DFT results

| Formula | Space group | Case | Method | Remark | Result | experiment |
|---|---|---|---|---|---|---|
| monoclinic (P21/c) Hf0.5Zr0.5O2 | - | clamped to the polar phase's (111) plane at +1% biaxial strain, in its own lowest orientation, one quasi-random Hf16Zr16O64 cell | r2SCAN+rVV10 | - | mean atomic charge of Hf from Bader analysis 2.72 e; mean atomic charge of Zr from Bader analysis 2.68 e; mean atomic charge of O from Bader analysis -1.35 e | - |
| ordered Hf0.5Zr0.5O2 | Pc | Al_Zr center, polar orthorhombic phase, Hf and Zr in alternate (001) planes, charge 0, spin 1/2, about C1 symmetry, nucleus: Zr with 7 O at 2.04 to 2.29 Å, 3.68 Å from the atom with the most spin | r2SCAN on HSE06 geometries | a lower, rearranged state exists; the isotropic part lacks core polarization; in a test radical the isotropic part was over 25% off the all-electron value | ⁹¹Zr dipolar hyperfine term T (A∥ = a_iso + 2T) 0.16 MHz | - |
| gaseous TeBr | - | name: tellurium monobromide | CCSD(T)//ωB97X-D3(BJ) | not checked against measurements | vertical ionisation energy (VIE) 8.68 eV; adiabatic ionization energy (AIE) 8.67 eV; VEA 2.20 eV; adiabatic EA 2.35 eV; vertical electron detachment energy of the anion 2.37 eV | - |
| amorphous ternary oxide containing indium and gallium in a mole ratio of 3 to 1 | - | O vacancy holding one H (charge 0; as H on metal; the missing O was bonded to 2 In and 1 Ga; nearest metals In at 2.0 Å, In at 2.1 Å, In at 3.4 Å, In at 3.5 Å and In at 3.7 Å) | r²SCAN | not checked against measurements; a learned potential made the glass; this form is never the stable one in HSE06 | square root of the second central moment of the full EPR spectrum due to In, Ga and H hyperfine interactions 299.2 mT; second-moment width √M_2 of the full In, Ga and H ESR hyperfine envelope omitting the nucleus with the largest share of M_2 148.7 mT; spin delocalization (participation ratio, fraction of the ~180-atom cell) 0.040 | - |
| (101) surface of α-cristobalite SiO2 at an initial F coverage of 4.9 nm⁻² and an added HF coverage of 0.6 nm⁻² | - | cell area 1.63 nm² | r2SCAN+rVV10 | a rebuilt layer, which a real surface needn't reach; from a provisional projection | average ICOHP of the intact O–Si back bonds before surface modification (lifted surface O bonded to 1 added H) -8.97 eV; avg. intact O-Si back-bond ICOHP (after modification, lifted surface O bonded to 1 added H) -9.46 eV | - |
| bond scission of adsorbed CH3NH2 that gives CH3* and NH2* on the Al-terminated (110) surface of Al3Ti | - | - | harmonic transition-state theory on RPBE//rev-vdW-DF2 | - | log10 k_f(200 °C) in s⁻¹ -4.4; log10 k_f(300 °C) in s⁻¹ -1.1; log10 k_f(400 °C) in s⁻¹ 1.2; base-10 logarithm of the per-site reverse rate constant in s⁻¹ at 300 °C and unit coverages -7.3; log10 of the reactive sticking probability at 300 °C -13.2 | - |
| w-aluminium nitride | - | vacancy on the Al sublattice, q = -3, defect density 1×10²⁰ cm⁻³, without phonon-carrier scattering, orientational average | HSE06 (partly with r2SCAN force constants) + T-matrix and Boltzmann transport | the same calculation in r2SCAN missed its lab check on dopants that give free carriers; the defect's scattering is probably a little low; a lower structure may have been missed; this charge state may not be the stable one | loss of lattice thermal conductivity (LTC) at 300 K 60 %; additional thermal resistivity at 300 K 4.4 m K/kW | - |
| HCOOH adsorbed on Rh(111) precovered with 6.0 Cl per nm² | - | 1.01 nm² cell | optB88-vdW//rev-vdW-DF2 | the same calculation in rev-vdW-DF2 missed its lab check on clean surfaces | adsorption energy E_ads (negative = bound) -0.78 eV | - |
| gas-phase reaction Ag(hfac) → Ag + hfac | - | hfac: hexafluoroacetylacetonato | PBE0-D3(BJ) | - | reactant Ag-O distance to the leaving group 2.201 angstrom; total Wiberg-Mayer bond order to the dissociating ligand 0.43; total Bader charge of the departing ligand in the reactant complex -0.75 e; bond snapping energy (electronic, unrelaxed fragments) 307 kJ mol⁻¹ | - |
| unfunctionalized TiN(100) | - | ordered monolayer of the thiol C8H18S (R-SH → RS* + ½ H2, R = octyl) | optB88-vdW on rev-vdW-DF2 geometries | not checked against measurements; a small difference, which magnifies errors | reaction energy per additional molecule as coverage goes from 3.20 to 3.74 nm⁻² (negative if favourable) -2.3 eV; reaction energy per additional molecule as coverage goes from 3.74 to 4.48 nm⁻² (negative if favourable) -2.4 eV | - |
| SiGe (F-43m) at a substitutional N doping level of 2.2×10²⁰ cm⁻³ (Si-site dopant fraction x = 0.926%) | - | ordered alloy, neutral dopants in a periodic supercell, undoped r2SCAN lattice parameters, without SOC | LAK on r2SCAN geometries | not checked against measurements | supercell magnetic moment per dopant atom 0.97 Bohr magnetons; local magnetic moment of N 0.03 Bohr magnetons; magnetic moment on the atoms neighboring N 0.27 Bohr magnetons | - |
| solid Co(tmeda)(hfac)2 | - | molecular crystal, space group P21/c, 4 formula units per primitive cell | r2SCAN+rVV10//rev-vdW-DF2 | the same calculation in rev-vdW-DF2 missed its lab check on differences between like compounds | magnitude of the static lattice energy (vibrations neglected) 152.4 kJ mol⁻¹; ΔH_subl at 298 K (est., static energy less 2RT) 147.4 kJ mol⁻¹ | - |
| low-density a-InGaZnO4 model with ρ = 5.24 g·cm⁻³ | - | O atom (bonded to 1 In and 2 Zn at 1.86 to 2.11 Å), defect-free quenched configuration #3 | r2SCAN with semicore states | such values missed their lab check; a learned potential made the glass | C_Q (e²qQ/h) of ¹⁷O 3.59 MHz | - |
| decomposition of surface-bound CH3CHO to surface-bound CH3CO and hydrogen adatom on Ir(111) | - | - | r2SCAN+rVV10//rev-vdW-DF2 | the same calculation in rev-vdW-DF2 missed its lab check; the saddle is mainly another motion than the bond's breaking | activation energy from the adsorbed reactant 0.18 eV; TS energy vs. gas-phase reactant -1.01 eV | - |
| MoSe2 (2H polytype, P63/mmc) containing 5.0×10²⁰ Br atoms per cm³ on 1.56% of its Se lattice sites | - | neutral dopants periodically arranged in the layered bulk, cell fixed to the undoped r2SCAN+rVV10 one, spin-orbit interaction omitted | TASK on r2SCAN+rVV10 geometries | not checked against measurements; its carriers are neither clearly free nor bound | host-core-aligned shift of the valence band maximum (VBM) with doping -0.017 eV; valence-band-edge spectral weight after doping 99 %; Br contribution to the valence band maximum 0.1 %; difference in valence band edge energy between spin channels (minority minus majority) 0.028 eV | - |
| alpha-GeTe | R3m | Rh on Ge's site, in the growth that favours it most, with chemical potentials relative to the elements of -1.58 eV for Rh and -0.08 eV for Ge | r2SCAN+rVV10 with HSE06 band edges | a lower state may be missing; not checked against measurements | defect formation energy at the valence band maximum (q = 0) 1.90 eV | - |
| aqueous-phase F⁻ attack that cleaves the Si–N bond of the SiN_x model cluster SiF3-NH2 | - | 3 additional explicit water molecules, 1 M etchant, associative mechanism | ωB97M-V/SMD//B3LYP-D4 | this method missed its lab check; no saddle was found, so a constrained structure stands in for it; in ωB97M-V/SMD it lies below a neighboring minimum, so is no barrier from that side | activation free energy from the separated reactants to the first transition state (Si–F bond formation) at 25 °C 27.6 kJ mol⁻¹ | - |
| oxidative addition reaction Co(CH2CHCH2)(CO)2 + SiH2Cl2 → Co(CH2CHCH2)(SiH2Cl)Cl(CO)2 in the gas phase | - | - | transition-state theory with Eckart tunneling on ωB97M-V//ωB97X-D3(BJ) | this method missed its lab check on rates; may be far slower at low pressure | base-10 logarithm of the high-pressure-limit probability of reaction per collision at 100 °C -14.0; base-10 logarithm of the high-pressure-limit probability of reaction per collision at 200 °C -12.4; base-10 logarithm of the high-pressure-limit probability of reaction per collision at 300 °C -11.3; base-10 logarithm of the high-pressure-limit probability of reaction per collision at 400 °C -10.6 | - |
| Mo (molybdenum) | Im-3m | pure shear stress on the (110) plane in the [1-11] direction | RPBE | - | shear stress (true) at 1.4% applied shear strain 1.75 GPa; shear stress (true) at 3.5% applied shear strain 4.36 GPa; shear stress (true) at 7% applied shear strain 8.33 GPa; shear stress (true) at 10.5% applied shear strain 11.6 GPa; shear stress (true) at 14% applied shear strain 13.8 GPa; shear stress (true) at 17.5% applied shear strain 14.9 GPa | - |
| SiH2Cl2 + N2H4 → SiHCl2NHNH2 + H2 (gas-phase protonolysis) | - | - | PBE0-D3(BJ)//ωB97X-D3(BJ) | the same calculation in ωB97M-V missed its lab check on activation energies | activation enthalpy ΔH‡ at 298 K for the singlet pathway from isolated reactants 110.4 kJ mol⁻¹ | - |
| amorphous In-Ga-Zn-O (In:Ga:Zn = 5:1:6) | - | O atom (bonded to 2 In and 1 Zn; 2.61 Å from the defect) at an O vacancy holding two H (charge 0; as two H on metals; the missing O was bonded to 3 In; nearest metals In at 2.0 Å, In at 2.4 Å, In at 2.5 Å, In at 2.6 Å and In at 3.1 Å) | LAK on r2SCAN geometries | such values missed their lab check; a learned potential made the glass; includes a lasting rearrangement of the glass | C_Q (e²qQ/h) of ¹⁷O 4.66 MHz | - |
| amorphous In-Ga-Zn-O (In:Ga:Zn = 1:2:1) | - | In atom (bonded to 6 O; 3.81 Å from the defect) at an O vacancy holding one H (charge +1; as H on metal; the missing O was bonded to 1 In, 2 Ga and 1 Zn; nearest metals Ga at 1.8 Å, In at 2.0 Å, Ga at 2.5 Å, Zn at 2.6 Å and Ga at 3.7 Å) | LAK on r2SCAN geometries | such values missed their lab check, which had only other elements; a learned potential made the glass | C_Q (e²qQ/h) of ¹¹⁵In -110 MHz | - |
| reaction 2 Ru(C6H6)(chd)(g) + 3 SiH2I2(g) → Ru2Si3(s) + 4 C6H6(g) + 5 H2(g) + 3 I2(g) | - | chd: 1,3-cyclohexadiene | RPBE//rev-vdW-DF2 | this method missed its lab check, putting depositions too far uphill | ZPE-uncorrected reaction energy (electronic energies only) -1.75 eV; reaction Gibbs energy at 200 °C with all gaseous species at partial pressures of 1 bar -6.27 eV; reaction Gibbs energy at 300 °C with all gaseous species at partial pressures of 1 bar -7.09 eV; reaction Gibbs energy at 400 °C with all gaseous species at partial pressures of 1 bar -7.90 eV | - |
| diamond cubic elemental silicon | Fd-3m | C_i-Pt_Si associate, charge +1, spin 1/2, about Cs symmetry, nucleus: Si with 1 C at 1.81 Å, 3 Si at 2.34 to 2.44 Å and 1 Pt at 2.45 Å, 1.81 Å from the atom with the most spin | HSE | the isotropic part lacks core polarization | isotropic part of the ²⁹Si hyperfine tensor 34.5 MHz; silicon-29 dipolar hyperfine coupling constant (A∥ − A_iso)/2 -1.58 MHz | - |
| the gas-phase dissociative electron attachment e⁻ + PHBr2 → PBr2 + H⁻ | - | - | r2SCAN-D4//ωB97X-D3(BJ) | not checked against measurements | thermodynamic threshold energy at 0 K 2.20 eV | - |
| Mn5Si3-type Zr5Si3 | - | - | rev-vdW-DF2 | - | V/N 19.1 Å³ per atom | volume = 18.71 Å³/atom (diffraction) |
| rutile tin(IV) oxide | P42/mnm | Fe_Sn center, charge -1, spin 5/2, about D2h symmetry, nucleus: O with 2 Sn at 2.04 Å and 1 Fe at 2.05 Å, 2.05 Å from the atom with the most spin, mean of 2 alike | r2SCAN on HSE06 geometries | - | ¹⁷O quadrupolar coupling constant C_Q 5.81 MHz; local spin population from Voronoi analysis 0.096 electrons | - |
| amorphous In-Ga-Zn-O (In:Ga:Zn = 2:1:2) | - | Zn atom (bonded to 4 O; 3.97 Å from the defect) at interstitial H (charge +1; as a hydroxyl; nearest metals Zn at 2.4 Å, Zn at 2.5 Å, In at 2.8 Å, Ga at 3.0 Å and In at 3.1 Å) | HSE06 on r2SCAN geometries | such values missed their lab check; a learned potential made the glass; the sign means little, as η is near 1 | ⁶⁷Zn quadrupole coupling C_Q (eQV_zz/h) -29.3 MHz | - |
| pair of neutral F and Br atoms in vacuum | - | lowest electronic state found, relative to the separated-atom limit | scalar-relativistic ωB97M-V | not checked against measurements | interatomic potential at 1 Å 40.91 eV; interatomic potential at 1.1 Å 21.95 eV; interatomic potential at 1.2 Å 10.90 eV; interatomic potential at 1.3 Å 4.480 eV; interatomic potential at 1.4 Å 0.802 eV; interatomic potential at 1.5 Å -1.224 eV | - |
| 3C-carborundum | F-43m | Al_C center, q = +3, spin moment 2 μB, Al relaxed off-site into an interstitial-vacancy-like configuration, without phonon-carrier scattering | HSE06 (partly with r2SCAN force constants) + T-matrix and Boltzmann transport | the same calculation in r2SCAN missed its lab check on dopants that give free carriers; the defect's scattering is probably a little low; leaves out scattering by the defect's spin or reorientation; may not be converged in the phonon mesh; from a small supercell, whose images affect the defect strongly | defect concentration at which κ_latt(300 K) is 10% below its defect-free value 1.6e+18 cm⁻³; defect concentration at which κ_latt(300 K) is 50% below its defect-free value 3.1e+19 cm⁻³ | - |
| bixbyite diindium trioxide | - | Te_O center, charge state 0 | r²SCAN | such values missed their lab check | ΔE_B(O 1s) w.r.t. perfect bulk (initial-state approx., 1 atom, 2.7 Å from defect center) -0.40 eV; ΔE_B(O 1s) w.r.t. perfect bulk (initial-state approx., 1 atom, 3.0 Å from defect center) -0.06 eV; ΔE_B(O 1s) w.r.t. perfect bulk (initial-state approx., 1 atom, 3.1 Å from defect center) -0.08 eV; initial-state O 1s ΔBE referenced to the defect-free host (1 atom, distance to defect center 3.2 Å, algebraic minimum over 2 nonequivalent sites at that distance) -0.19 eV; average initial-state O 1s core-level shift (CLS, binding-energy scale) from pristine bulk for 2 atoms in the shell 3.2 Å from the defect center, higher in value of the shell's 2 environments -0.11 eV; ΔE_B(O 1s) w.r.t. perfect bulk (initial-state approx., 1 atom, 3.3 Å from defect center) 0.05 eV | - |
| the aqueous cleavage of the Si-N bond of Si(NH2)(OH)2-NHSiH3 (a cluster model of silicon nitride) by H3PO4 | - | 3 further explicit waters, etchant at 1 mol/L, associative path | LC-ωPBE-D3(BJ)/SMD//B3LYP-D4 | this method missed its lab check | Gibbs free energy of association of the separated reactants into the reactant complex at 25 °C -12.7 kJ mol⁻¹; activation free energy from the separated reactants to the first transition state (Si–O bond formation) at 25 °C 10.8 kJ mol⁻¹; Gibbs free energy of the first intermediate (adduct) relative to the separated reactants at 25 °C -39.1 kJ mol⁻¹; ΔG of TS2 vs. separated reactants (H transfer, 25 °C) -14.1 kJ mol⁻¹; G(INT2, adduct) − G(separated reactants) at 25 °C -39.9 kJ mol⁻¹; Gibbs free energy of TS3 (Si-N bond cleavage) relative to the separated reactants at 25 °C -13.6 kJ mol⁻¹ | - |